DFT results

1. GeC5 (P3m1), (11-20) surface, 4.1 Å film: DFT (PBEsol) electron work function 5.2 eV
2. 2H-TaS2 (P63/mmc), sheet, 2 layers: PBE+D3(BJ) electron work function 5.9 eV; vs lab value: TaS2 (P63/mmc): work function 5.6 eV
3. MgHg$_2$, (001)-oriented film, ~14 Å thick, indexed on the ordered crystal's axes, outermost Hg replaced by Pb: revPBE electron work function 3.5 eV
4. NbPS (Immm, no. 71), (001) face, slab thickness = 6.0 Å: r2SCAN meta-GGA electron work function 5.2 eV
5. Mn$_3$Ir (P6$_3$/mmc, no. 194), (0001) face, slab thickness = 4.0 Å: DFT-LDA (remark: doubtful) electron work function 5.4 eV
6. MgMnGe (P4/nmm, no. 129), (100) face, slab thickness = 9.7 Å: DFT (PBE) electron work function 4.2 eV
7. NiCuSe$_2$S$_2$ (P2/m, no. 10), (110) face, slab thickness = 5.8 Å: DFT (PBEsol) electron work function 5.1 eV
8. Ta$_2$NbC$_3$ (I4/mmm, no. 139), (001) face, slab thickness = 20.2 Å: DFT (PBE) electron work function 3.8 eV
9. Ag (Fm-3m), (111) surface, 4.8 Å film: DFT (PBEsol) electron work function 4.7 eV; vs lab value: work function 4.6 eV (single crystal, (111) face, UPS secondary electron cutoff)
10. Al3Ag (Pm-3m), (111) surface, 9.4 Å film: DFT (PBE) electron work function 4.1 eV
11. NbS (P-6m2), (11-20) surface, 4.9 Å film: optB88-vdW electron work function 4.2 eV
12. MnP-type PtGe (Pnma, no. 62), (001) face, slab thickness = 9.3 Å: DFT (PBEsol) electron work function 4.7 eV
13. FeNiB2 (Pmn21), (010) surface, 10.2 Å film: r2SCAN meta-GGA electron work function 4.4 eV
14. C54 TiGe$_2$ (Fddd, no. 70), (001) face, slab thickness = 8.8 Å: revPBE electron work function 3.8 eV
15. CaPd$_2$Si$_2$ (I4/mmm, no. 139), (100) face, slab thickness = 6.2 Å: DFT-LDA electron work function 3.9 eV
16. Sc2TaNbN4 (P-6m2), (11-20) surface, 7.7 Å film: DFT (PBE) electron work function 3.4 eV